Calculated properties

Crystal, Symmetry, Case, experimental value, Functional, Remark, Result
hexagonal HgTe, No. 186, -, "HgTe (F-43m): band gap 0 eV (a semimetal, at an unstated temperature)", HSEsol, -, calculated band gap 0.0 eV
V3S4, C2/m, no spin, -, r²SCAN+rVV10, doubtful: it includes the strain energy of another functional's geometry, energy relative to the ferromagnetic start 224.2 meV per V atom
Ge2P2Te, -, ultrathin sheet, -, LDA, doubtful, density of states within about 0.2 eV of the Fermi level 0.361 states/eV per atom
rhombohedral ordered In0.75Ga0.25As0.5Sb0.5, No. 160, -, -, PBEsol, doubtful: it includes the strain energy of another functional's geometry, formation energy -0.1 eV per atom
rhombohedral AlInMgO4, No. 160, under +3% shear between [11-20] and [0001], -, r²SCAN+D3(BJ)-ATM, -, mean electron effective mass 0.32 electron masses
ZrTi3O8, P1, -, -, PBEsol, -, volume 10 Å³ per atom
hexagonal S2W, No. 194, -, volume 17.68 Å³/atom (diffraction), MACE-MPA-0+D3(BJ) (machine-learned potential), -, volume 18 Å³ per atom
SnSiO4, Cmmm, +0.75% biaxial strain in the (010) plane, -, PBEsol, -, static dielectric constant 13
rhombohedral ordered GaP0.75Sb0.25, No. 160, in the In4P3Sb lattice, -, GFN1-xTB (tight binding), without LO-TO splitting, highest zone-center phonon frequency 257 cm⁻¹
tetragonal O5SbTa, No. 107, -, -, PBE, -, mean electron effective mass 0.84 electron masses
tetragonal C3Pb, No. 115, -, -, PET-OMAD-S (machine-learned potential), -, volume 12 Å³ per atom
InSbSeTe2, -, ultrathin sheet, -, HSE06@PBE, -, calculated smallest direct gap 1.405 eV
Na3P, Fm-3m, on the lattice of Na3As, -, PET-OMat-S (machine-learned potential), without LO-TO splitting, highest zone-center phonon frequency 174 cm⁻¹
monoclinic NbO5V, No. 8, biaxially strained by +1.5% in the (001) plane, -, PBE, -, "hole mass (harmonic mean over directions) 2.184 m_e; energy relative to the unstrained cell 5.542 meV/atom; mean in-plane stress, positive in tension 4.444 GPa"
wurtzite BP, No. 186, -, "BP (zincblende, F-43m): electron mass 0.67 m_e (300 K)", rev-vdW-DF2, -, mean electron effective mass 0.34 electron masses
trigonal AlCMnV, No. 156, "P3m1 ordered phase, 17% dissimilar pairs", -, PBE, -, net magnetic moment 0.4 μB per atom